| Compound | Space group | Case | Theory | Remark | Volume [Å³/atom] | measured |
|---|---|---|---|---|---|---|
| FeCo4 | I4/m | - | DFT-PBEsol | - | 10.6 | - |
| Ca2In2S5 | P-3m1 | (0001) biaxial strain, ε = -1.6% | HSE06+D3 | - | 24.7 | - |
| BeTe | P4_2/mnm | under an applied pressure of 2 GPa | DFT (r2SCAN) | - | 23.0 | - |
| HgZnO2 | R3m | - | DFT (r2SCAN) | - | 14.2 | - |
| CuAgZnSiSTe3 | P1 | (001) biaxial strain, ε = -1.6% | MACE-MPA-0 (machine-learned potential) | - | 26.4 | - |
| CdZn8 | I4/mmm | - | DFT (r2SCAN) | - | 15.2 | - |
| MgHfN2 | I4_1/amd | - | DFT-PBEsol | - | 11.0 | - |
| Ta2Li | P21/m | - | DFT-PBEsol | - | 17.4 | - |
| Ba3GeO | Imma | - | DFT-PBEsol | - | 29.7 | - |
| Sn7C | Cm | - | DFT (r2SCAN) | - | 29.7 | - |
| PtNiS4 | P2/m | - | vdW-DF-C09 | doubtful: it relaxed to a cell whose proportions differ from the given one's by over 8% | 15.9 | - |
| CaAg2 | Imma | -1.5% biaxial strain in the (010) plane | BEEF-vdW | - | 24.3 | unstrained CaAg2 (Imma): volume = 23.05 Å³/atom (diffraction) |
| LiGaSSe | I2_12_12_1 | (010) biaxial strain, ε = -3% | PBEsol+D3 | - | 20.2 | - |
| CdGaBiSe | R3m | - | DFT (r2SCAN) | - | 30.4 | - |
| L12 PtPd3 | - | (001) biaxial strain, ε = -1% | DFT (r2SCAN) | - | 14.9 | - |
| NbRu2Pt | P4/mmm | - | hybrid DFT (HSE06) | - | 14.5 | - |